When C14H12Cl6Si2 [P-1] (+1.5% biaxial strain in the (001) plane, other dimensions held) is calculated with HSE06+D3, the computed min. direct gap is 5.278 eV.
When Ba2LaNbO6 [C2/m, No. 12] (uniaxially strained by -3% along [010]) is calculated with vdW-DF-C09, the computed min. direct gap is 3.198 eV.
We ran HISS on CH3N3O2Se [P-1, No. 2] and found that its computed min. direct gap is 5.892 eV.
When Sn5STe4 [R3m, No. 160] (under biaxial strain of +3% in the (11-20) plane, other dimensions fixed) is calculated with hybrid DFT (HSE06), the computed min. direct gap is 0.304 eV.
When α-Zn2V2O7 (lattice fixed to that of Ni2V2O7) is calculated with hybrid DFT (HSE06), the computed min. direct gap is 4.114 eV and the orientationally averaged effective hole mass (harmonic average) is 1.960 m₀.
Measurements on unstrained UO3 (P21) find a band gap of 2.17 eV (experimental value quoted from Idriss). When UO3 [P212121, No. 19] (+3.6% shear, axes [100] and [010]) is calculated with hybrid DFT (HSE06), the computed min. direct gap is 3.835 eV.
When Mg3Al2SiO8 [Cm, No. 8] (-0.5% biaxial strain parallel to (010)) is calculated with hybrid DFT (HSE06), the computed min. direct gap is 5.461 eV.
As measured, unstrained TiS3 (P21/m) has a band gap of 1.0 eV. When TiS3 [P21/m, No. 11] (+3.6% shear, axes [100] and [010]) is calculated with LC-ωPBE, the computed min. direct gap is 5.754 eV.
When C8H4N2S2 [P21/c, No. 14] (under an applied pressure of 6 GPa) is calculated with PBEsol+D3(BJ), the computed min. direct gap is 2.564 eV.
When Mg2PbF6 [P-31m, No. 162] is calculated with DFT (LDA), the computed min. direct gap is 4.991 eV.
As measured, CdSe (F-43m) has a band gap of 1.7 eV (zincblende, 300 K). We ran GW (G0W0 from PBEsol) on sphalerite-type CdSe and found that its computed min. direct gap is 1.255 eV.
We ran hybrid DFT (HSE06) on LiAs3O8 [C2/m, No. 12] (-3% biaxial strain parallel to (001)) and found that its computed min. direct gap is 3.629 eV.
We ran HSEsol+SOC on Ti3Pt2NiGe3 [P3m1] and found that its computed min. direct gap is 1.667 eV and its orientationally averaged effective hole mass (harmonic average) is 0.741 m₀.
When In3GaAl3P7 [R3m, No. 160] (+2% biaxial strain parallel to (0001)) is calculated with SCAN, the computed min. direct gap is 1.229 eV.
When Hg3Zn5S6Se2 [P3m1, No. 156] (-1.6% biaxial strain parallel to (0001)) is calculated with hybrid DFT (HSE06), the computed min. direct gap is 0.577 eV.
We ran hybrid DFT (HSE06) on Ba2BiAsO2Te3 [Cm] and found that its computed min. direct gap is 1.658 eV.
We ran HSE06+D3(BJ) on TiZrS2Se2 [C2/m, No. 12] and found that its computed min. direct gap is 0.518 eV.
We ran TASK on Sb4TeSe3Cl4 [P3m1, No. 156] and found that its computed min. direct gap is 1.935 eV.
When LaFCl2 [P63/mmc, No. 194] is calculated with HSE06+D3, the computed min. direct gap is 6.025 eV.
When Ruddlesden-Popper Sr2TiO4 [I4/mmm, No. 139] is calculated with DFT (r2SCAN), the computed min. direct gap is 2.612 eV.
When C14H14I2N2OZn [P-1, No. 2] is calculated with evGW0@r²SCAN, the computed min. direct gap is 4.364 eV.
We ran PBE0-1/3 on C36H30Se6 [P-1] and found that its computed min. direct gap is 2.895 eV.
We ran DFT (PBEsol) on Ba2SiOSe3 [P21/m] and found that its computed min. direct gap is 2.324 eV.
We ran HLE16 on LiScRhSb [F-43m, No. 216] and found that its computed min. direct gap is 0.984 eV.
When Ba3W2O9 [R-3m, No. 166] (under an applied pressure of 1.5 GPa) is calculated with hybrid DFT (HSE06), the computed min. direct gap is 4.203 eV.
When CsScS2 [P63/mmc] (at 1.5 GPa) is calculated with hybrid DFT (HSE06), the computed min. direct gap is 3.629 eV.
We ran DD-r²SCANH on CaMgLa2O5 [Immm, No. 71] and found that its computed min. direct gap is 5.135 eV.
When BeZn4S3Se2 [R3m, No. 160] is calculated with LAK, the computed min. direct gap is 2.651 eV.
When Na6AsPS8 [Pm, No. 6] (uniaxially strained by -2% along [001]) is calculated with hybrid DFT (HSE06), the computed min. direct gap is 3.499 eV.
We ran hybrid DFT (HSE06) on CdPb3Zn2O6 [Cmm2, No. 35] (lattice fixed to that of CdSn3Zn2O6) and found that its computed min. direct gap is 1.453 eV.
When C4H9NO2Te [P-1, No. 2] is calculated with evGW@r²SCAN, the computed min. direct gap is 6.073 eV.
When Pb2SnMgTe4 [C2/m, No. 12] is calculated with hybrid DFT (HSE06), the computed min. direct gap is 1.002 eV.